At the r2SCAN meta-GGA level, CuW9 (Cmmm) shows a density of 18.29 g/cm³, a mean distance to the nearest neighbour of 2.695 Å, a lattice constant a of 3.184 Å, a lattice constant b of 4.431 Å, a lattice constant c of 22.12 Å and a mean distance from the W site to its 14 nearest neighbours of 2.914 Å.
At the PET-OMat-S (machine-learned potential) level, Fe2Ru9Au (P4/mmm) shows an elastic constant C44 of 180.7 GPa, a Poisson's ratio (Hill average) of 0.247, a longitudinal speed of sound in a polycrystal of 5.985 km/s, a transverse speed of sound in a polycrystal of 3.469 km/s and an elastic Debye temperature of 480.0 K.
At the DFT-LDA level, alpha-N (Pa-3) (at 2 GPa) (remark: doubtful) shows a hole mass (harmonic mean over directions) of 6.022 m_e.
At the LAK level, post-perovskite GeMgO3 (Cmcm) (biaxially strained by -1% in the (001) plane) shows an electron effective mass of 0.32 electron masses.
According to SevenNet-l3i5 (machine-learned potential), Cd2S3Sn4Te3 (P2/m) has a lowest optical phonon at the zone centre (negative if imaginary) of -109.6 cm⁻¹.
According to HSE06 hybrid DFT, Ge6MoV2 (C222) (remark: without LO-TO splitting) has a highest zone-center phonon of 294 cm⁻¹.
According to DFT (PBEsol), WCo4Ir4 (Cm) has a density of states within about 0.2 eV of the Fermi level of 1.187 states/eV per atom, a spin polarisation near the Fermi level of -11.26 % and a largest spin moment on one atom of 0.819 μB.
At the DFT (PBEsol) level, F6InSb (C2/m) (remark: doubtful) shows a hole mass (harmonic mean over directions) of 1.203 m_e.
In experiments on Fe3Pt (Cu3Au (L1_2) type, ordered, Pm-3m), the saturation moment per atom is 2.2 μB (extrapolated to 0 K, magnetization). At the WC level, Fe3Pt (P4/mmm) shows a magnetic moment of 2.1 μB per atom.
At the DFT (PBEsol) level, cubic O3SrV (Pm-3m) (+2.25% shear, axes [110] and [001]) (remark: doubtful) shows an energy relative to the unstrained cell of 1.932 meV/atom and a shear stress of 2.656 GPa.
At the HSE06 hybrid DFT level, ClF3PdRb2 (Amm2) shows a theoretical band gap of 3.6 eV.
Experimentally, unstrained In2S3 (R-3c) has a volume of 21.83 Å³/atom (diffraction). At the PET-OMAD-S (machine-learned potential) level, corundum-type In2S3 (uniaxially strained by -0.5% along [11-20]) shows a volume of 22 Å³ per atom.
At the WC level, CrIr2Te4 (C2/m) (remark: doubtful: it includes the strain energy of another functional's geometry) shows a formation energy of -0.2 eV per atom.
Measurements on C22H12N2O2S (P-1) at ambient pressure find a volume of 10.21 Å³/atom (173 K, diffraction). According to SevenNet-l3i5+D3(BJ) (machine-learned potential), C22H12N2O2S (P-1) (at a pressure of 1 GPa) (remark: doubtful: it relaxed to a cell whose proportions differ from the given one's by over 8%) has a volume of 9 Å³ per atom.
At the r2SCAN+D3(BJ) level, As4KN3O6 (P6/mmm) shows a volume of 16 Å³ per atom.
At the r2SCAN meta-GGA level, L10 AlTi (+4.5% shear, axes [110] and [001]) shows a density of states within about 0.2 eV of the Fermi level of 0.797 states/eV per atom, a mean Fermi velocity of 4.068 10⁵ m/s, an energy relative to the unstrained cell of 12.70 meV/atom and a shear stress of 5.623 GPa.